Compound	Space group	Method	Remark	Result	lab value
orthorhombic B2 Fe5	Cmmm	DFT (r2SCAN)	-	site magnetic moment (max.) 2.83 Bohr magnetons; J_s 2.09 T; modulus of the electron spin polarization P(E_F) 10 %; lowest energy among non-FM spin configurations, referenced to FM 33 meV per magnetic atom	-
Zr5As2Te4	C2/m	DFT (r2SCAN)	the magnetic order is undecided	site magnetic moment (max.) 0.20 Bohr magnetons; J_s 0.02 T; modulus of the electron spin polarization P(E_F) 13 %; lowest energy among non-FM spin configurations, referenced to FM 4 meV per magnetic atom	-
CaMnSe2	R-3m	DFT (r2SCAN)	-	site magnetic moment (max.) 4.49 Bohr magnetons; J_s 0.00 T; lowest energy among non-FM spin configurations, referenced to FM -5 meV per magnetic atom	-
tetragonal Al3 Co5	P4/mmm	DFT (r2SCAN)	-	site magnetic moment (max.) 2.17 Bohr magnetons; J_s 0.68 T; modulus of the electron spin polarization P(E_F) 23 %; lowest energy among non-FM spin configurations, referenced to FM 9 meV per magnetic atom	-
tetragonal lithium chromium titanate	P4₃22	r2SCAN+U	-	site magnetic moment (max.) 2.40 Bohr magnetons; J_s 0.00 T; lowest energy among non-FM spin configurations, referenced to FM -22 meV per magnetic atom	-
trigonal Ag2 F6 In1	P321	DFT (r2SCAN)	-	site magnetic moment (max.) 0.36 Bohr magnetons; J_s 0.09 T; modulus of the electron spin polarization P(E_F) 100 %; lowest energy among non-FM spin configurations, referenced to FM 13 meV per magnetic atom	-
orthorhombic Ce1 Fe2 Ga8	Pbam	DFT (r2SCAN)	-	site magnetic moment (max.) 2.04 Bohr magnetons; J_s 0.00 T; modulus of the electron spin polarization P(E_F) 0.00 %	-
tetragonal Pd3 Rh1	I4/mmm	DFT (r2SCAN)	-	site magnetic moment (max.) 1.32 Bohr magnetons; J_s 0.51 T; modulus of the electron spin polarization P(E_F) 45 %; lowest energy among non-FM spin configurations, referenced to FM 114 meV per magnetic atom	-
orthorhombic Co5 Ga1 Mn6	Cmmm	DFT (r2SCAN)	-	site magnetic moment (max.) 3.30 Bohr magnetons; J_s 2.15 T; modulus of the electron spin polarization P(E_F) 48 %; lowest energy among non-FM spin configurations, referenced to FM 71 meV per magnetic atom	-
Sr3Mo2O7	C2/c	r2SCAN+U	-	site magnetic moment (max.) 1.02 Bohr magnetons; J_s 0.00 T; lowest energy among non-FM spin configurations, referenced to FM -96 meV per magnetic atom	-
Gd2SiO5	C2/c	DFT (r2SCAN)	-	site magnetic moment (max.) 6.85 Bohr magnetons; J_s 0.00 T; lowest energy among non-FM spin configurations, referenced to FM -3 meV per magnetic atom	-
monoclinic Al2 Cr1 Li2 O8 Sb1	Cm	r2SCAN+U	-	site magnetic moment (max.) 2.37 Bohr magnetons; J_s 0.00 T; lowest energy among non-FM spin configurations, referenced to FM -30 meV per magnetic atom	-
orthorhombic Mn3 Ni5	Cmmm	DFT (r2SCAN)	-	site magnetic moment (max.) 3.59 Bohr magnetons; J_s 0.75 T; modulus of the electron spin polarization P(E_F) 52 %; lowest energy among non-FM spin configurations, referenced to FM -23 meV per magnetic atom	-
monoclinic Br6 Sr2 V1	C2/m	r2SCAN+U+rVV10	the magnetic order is undecided	site magnetic moment (max.) 2.61 Bohr magnetons; J_s 0.13 T; lowest energy among non-FM spin configurations, referenced to FM 0.0 meV per magnetic atom	-
orthorhombic As1 Co1 V1	Pnma	DFT (r2SCAN)	-	site magnetic moment (max.) 1.70 Bohr magnetons; J_s 0.00 T	-
MgNi4O8	Imm2	r2SCAN+U	-	site magnetic moment (max.) 0.99 Bohr magnetons; J_s 0.18 T; lowest energy among non-FM spin configurations, referenced to FM 4 meV per magnetic atom	-
orthorhombic Cr1 O3 Rb2	Cmcm	r2SCAN+U	-	site magnetic moment (max.) 1.42 Bohr magnetons; J_s 0.00 T; lowest energy among non-FM spin configurations, referenced to FM -49 meV per magnetic atom	-
Ni2Pt7	P-31m	DFT (r2SCAN)	-	site magnetic moment (max.) 1.26 Bohr magnetons; J_s 0.00 T; modulus of the electron spin polarization P(E_F) 0.00 %; lowest energy among non-FM spin configurations, referenced to FM -20 meV per magnetic atom	-
hexagonal Co6 La1 Si4	P-6m2	DFT (r2SCAN)	-	site magnetic moment (max.) 0.94 Bohr magnetons; J_s 0.00 T; modulus of the electron spin polarization P(E_F) 0.00 %; lowest energy among non-FM spin configurations, referenced to FM -21 meV per magnetic atom	-
trigonal dichromium carbide	P-31m	DFT (r2SCAN)	-	site magnetic moment (max.) 1.79 Bohr magnetons; J_s 0.00 T; modulus of the electron spin polarization P(E_F) 0.00 %; lowest energy among non-FM spin configurations, referenced to FM -104 meV per magnetic atom	-
rhombohedral Cr3 Hf2 Mo1	R-3m	r2SCAN+rVV10	-	site magnetic moment (max.) 1.41 Bohr magnetons; J_s 0.00 T; modulus of the electron spin polarization P(E_F) 0.00 %; lowest energy among non-FM spin configurations, referenced to FM -7 meV per magnetic atom	-
orthorhombic Fe3 O3 Se2 Sr2	Pbam	DFT (r2SCAN)	-	site magnetic moment (max.) 3.19 Bohr magnetons; J_s 0.00 T; lowest energy among non-FM spin configurations, referenced to FM -90 meV per magnetic atom	ordered moment = 3.38 μB (for Fe, 20 K, neutron powder diffraction)
rhombohedral Gd2 H4 S1	R-3m	DFT (r2SCAN)	-	site magnetic moment (max.) 6.83 Bohr magnetons; J_s 0.00 T; lowest energy among non-FM spin configurations, referenced to FM -6 meV per magnetic atom	-
tetragonal Co1 Os3	I4/mmm	DFT (r2SCAN)	the magnetic order is undecided	site magnetic moment (max.) 2.02 Bohr magnetons; J_s 0.00 T; modulus of the electron spin polarization P(E_F) 0.00 %; lowest energy among non-FM spin configurations, referenced to FM -36 meV per magnetic atom	-
orthorhombic perovskite terbium orthoferrite	-	r2SCAN+U	4f moments left out	site magnetic moment (max.) 3.93 Bohr magnetons; J_s 0.00 T; lowest energy among non-FM spin configurations, referenced to FM -210 meV per magnetic atom	ordered moment = 8.6 μB (for Tb, 1.5 K, total of two non-collinear modes, neutron diffraction), saturation magnetisation = 0.0137 T (orthorhombically distorted perovskite)
orthorhombic Co1 Ni1 U1	Imma	DFT (r2SCAN)	-	site magnetic moment (max.) 1.46 Bohr magnetons; J_s 0.00 T; modulus of the electron spin polarization P(E_F) 0.00 %; lowest energy among non-FM spin configurations, referenced to FM -4 meV per magnetic atom	-
tetragonal Ba3 O7 Ru2	I4/mmm	DFT (r2SCAN)	the magnetic order is undecided	site magnetic moment (max.) 1.15 Bohr magnetons; J_s 0.28 T; modulus of the electron spin polarization P(E_F) 76 %; lowest energy among non-FM spin configurations, referenced to FM 0.0 meV per magnetic atom	-
Cu2NiSiO5	C2/c	r2SCAN+U	-	site magnetic moment (max.) 1.69 Bohr magnetons; J_s 0.00 T; lowest energy among non-FM spin configurations, referenced to FM -38 meV per magnetic atom	-
GeVO4	I41/amd	DFT (r2SCAN)	the magnetic order is undecided	site magnetic moment (max.) 0.89 Bohr magnetons; J_s 0.19 T; lowest energy among non-FM spin configurations, referenced to FM 0.0 meV per magnetic atom	-
tetragonal copper bismuth oxide	P4/ncc	r2SCAN+rVV10	-	site magnetic moment (max.) 0.62 Bohr magnetons; J_s 0.00 T; lowest energy among non-FM spin configurations, referenced to FM -12 meV per magnetic atom	ordered moment = 0.93 μB (for Cu, 1.5 K, neutron powder diffraction)
monoclinic O8 Si2 V3	P2₁/c	r2SCAN+U+rVV10	-	site magnetic moment (max.) 2.14 Bohr magnetons; J_s 0.00 T; lowest energy among non-FM spin configurations, referenced to FM -3 meV per magnetic atom	-
tetragonal Ca2 Cl1 Fe1 O3	P4/nmm	DFT (r2SCAN)	-	site magnetic moment (max.) 3.60 Bohr magnetons; J_s 0.00 T; lowest energy among non-FM spin configurations, referenced to FM -283 meV per magnetic atom	ordered moment = 3.89 μB (for Fe, at 4 K, by neutron diffraction, on a powder)